Simulation summary

DFT-PBEsol gives CoFeB [Ima2] (+0.8% biaxial strain in the (001) plane) a longest distance from B to its first shell of neighbours of 2.148 Å and a strain normal to the (001) plane of -0.660 %.
PET-OMat-S (machine-learned potential) gives InB2N2P [Cm] a formation energy of -0.18 eV/atom.
DFT (LDA) predicts that WMoSe2Te2 [P-6m2] (-1.2% biaxial strain parallel to (0001)) has an energy relative to the unstrained cell of 4.188 meV/atom and a mean in-plane stress, positive in tension of -2.578 GPa.
SCAN predicts that Zr2Ni [I4/mcm] has a volume of 18.1 Å³/atom. Experimentally, Zr2Ni (I4/mcm) has a volume of 18.32 Å³/atom (diffraction).
PET-OMAD-S (machine-learned potential) gives ScNi6AsP3 [P-6m2] (+2.4% uniaxial strain along [0001], other dimensions held) an energy relative to the unstrained cell of 5.569 meV/atom and a uniaxial stress, positive in tension of 5.978 GPa.
DFT-PBE predicts that Cs3BiSbBr9 [P3m1] has a mean electron effective mass of 0.44 m_e.
DFT-PBEsol predicts that CuPt-ordered InGaSb2 [R3m] (under uniaxial strain of +2% in the [11-20] direction) has a mean transverse strain of -0.555 %.
DFT-PBEsol predicts that MnFePd3Ni3 [P4mm] (-1% biaxial strain in the (001) plane) has a net magnetic moment of 1.20 μB/atom.
PBE+D3(BJ) gives In3GaSb2Bi2 [Cm] (remark: doubtful) a density of states within about 0.2 eV of the Fermi level of 0.040 states/eV per atom.
DFT-r2SCAN predicts that SiGeN2O [P2_1] has a lattice constant a of 5.360 Å, a lattice constant b of 4.982 Å, a lattice constant c of 5.378 Å, a density of 3.745 g/cm³, a mean distance to the nearest neighbour of 1.692 Å and a β of the conventional cell of 116.7 °.
DFT-r2SCAN predicts that Al3NPSb [Cm] (+1% uniaxial strain along [100]) has a lattice constant a of 12.70 Å, a lattice constant b of 3.688 Å, a lattice constant c of 5.261 Å, a density of 3.680 g/cm³, a mean distance to the nearest neighbour of 2.122 Å and a shortest distance from P to its first shell of neighbours of 2.351 Å.
DFT-r2SCAN gives TaVO5 [I4mm] (on the lattice of TaNbO5) a calculated band gap of 0.28 eV.